Calculations on the (001) surface of hafnium oxysulfide (HfOS) [P2$_1$3] (film thickness 11.3 Å) with PBE0@PBE yield an E$_{vac}$ − E$_{VBM}$ of 6.08 eV.

Calculations on the (110) surface of diamond cubic Si [Fd-3m] (17.4 Å film, hydrogen-capped) with LDA yield a calculated energy band gap of 0.77 eV. As measured, bulk Si (diamond cubic, Fd-3m) has a band gap of 1.1 eV.

With vdW-DF-cx, we obtain for substitutional As on the Te site (6-fold site) in a sheet of scandium(III) telluride (Sc$_2$Te$_3$) (8.33% As-doped) a work function of 5.63 eV.

Calculations on NaCl-type lutetium bismuthide with PBEsol yield a near-Fermi-level density of states (DOS, window half-width ≈ 0.4 eV) of 0.169 states/eV per atom.

Calculations on neutral Ta on the Zr site in TaZrS$_4$ [P2/m] (pure-element reservoirs, 24-atom supercell) with r²SCAN (remark: doubtful: it includes the strain energy of another functional's geometry) yield a defect formation energy of 1.76 eV.

Calculations on La$_2$Sb [I4/mmm] with r²SCAN yield a near-Fermi-level density of states (DOS, window half-width ≈ 0.4 eV) of 1.098 states/eV per atom.

Calculations on TiNbAl$_6$ [C2/m] with PBE yield a near-Fermi-level density of states (DOS, window half-width ≈ 0.4 eV) of 0.324 states/eV per atom.

With LDA, we obtain for the (11-20) surface of AgIn [P-6m2] (film thickness 7.9 Å) (remark: doubtful) a near-Fermi-level density of states (DOS, window half-width ≈ 0.2 eV) of 0.311 states/eV per atom.

With PBE, we obtain for the (001) surface of NiCu5 [P2/m] (12.5 Å film) a near-Fermi-level density of states (DOS, window half-width ≈ 0.2 eV) of 0.489 states/eV per atom.

Calculations on CsRbTeBr6 [F-43m] with PBE yield a ΔH$_f$ of -1.18 eV per atom.

Calculations on a titanium dopant on an aluminum site (site 1 of 2) in InGaAl2Se6 [P1] (with 25% titanium) with PW91 yield a total magnetization of the cell of 0.998 Bohr magnetons and a largest local magnetic moment (spin contribution) of 0.740 Bohr magnetons.

With PBEsol, we obtain for substitutional Br on the Te site (site 1 of 3) in a sheet of Sb$_4$S$_3$Te$_3$ (on 1 of 6 sublattice sites) (remark: doubtful) a total magnetization of the cell of 0.318 Bohr magnetons and a largest local magnetic moment (spin contribution) of 0.020 Bohr magnetons.

With r2SCAN+D3(BJ), we obtain for substitutional La on the Ti site in 1T-titanium diselenide (on 1 of 9 sublattice sites) a near-Fermi-level density of states (DOS, window half-width ≈ 0.4 eV) of 0.242 states/eV per atom.

Calculations on TiMoN2 [P-6m2] with MACE-MPA-0 (machine-learned potential) yield a C44 of 86.12 GPa.

Calculations on PtNiTe$_2$ [R3m] with MACE-MPA-0 (machine-learned potential) yield a V/N of 22.4 Å^3/atom.

Calculations on substitutional Ge on the Sb site (site 3 of 3) in In$_4$Al$_2$As$_3$Sb$_3$ [P3m1] (on 1 of 9 sublattice sites) with MACE-MPA-0 (machine-learned potential) yield an energy of substitution of 0.58 eV.

With PBE, we obtain for a (10-10)-oriented film of Pt$_2$Al$_3$ (thickness ≈ 11 Å, Ga substituted for the outermost Al) a work function of 4.74 eV.

With PBE+D3(BJ), we obtain for a two-dimensional crystal of PbZnSeTe [R3m] (N = 2 layers) (remark: doubtful) an electron affinity of 4.39 eV.

With PBEsol, we obtain for substitutional Nb on the Ti site in VTiCN [R3m] (on 1 of 7 sublattice sites) an energy of substitution of 1.18 eV.

Calculations on a two-dimensional crystal of Bi$_2$Sb$_2$Se$_3$Te$_3$ [Pm] (N = 2 layers) with r2SCAN+rVV10 yield a calculated energy band gap of 0.46 eV.

Calculations on the (010) surface of Hg$_2$ZnTe$_3$ [Imm2] (film thickness 13.8 Å) with PBEsol+D3 yield a surface energy γ of 0.35 J/m2.

Calculations on a neutral C interstitial in W3GeSi5 [Cm] (27-atom cell) with PBE yield a near-Fermi-level density of states (DOS, window half-width ≈ 0.4 eV) of 0.242 states/eV per atom.

With LDA, we obtain for a two-dimensional crystal of In$_2$SeS [P-3m1] (1-layer slab) (remark: doubtful) an electron affinity of 4.51 eV.

With PET-OMat-S (machine-learned potential), we obtain for PtPdSi$_2$ [P2$_1$/m] a wavenumber of the lowest-lying optical phonon at the Brillouin zone centre (negative if imaginary) of 45.09 cm-1.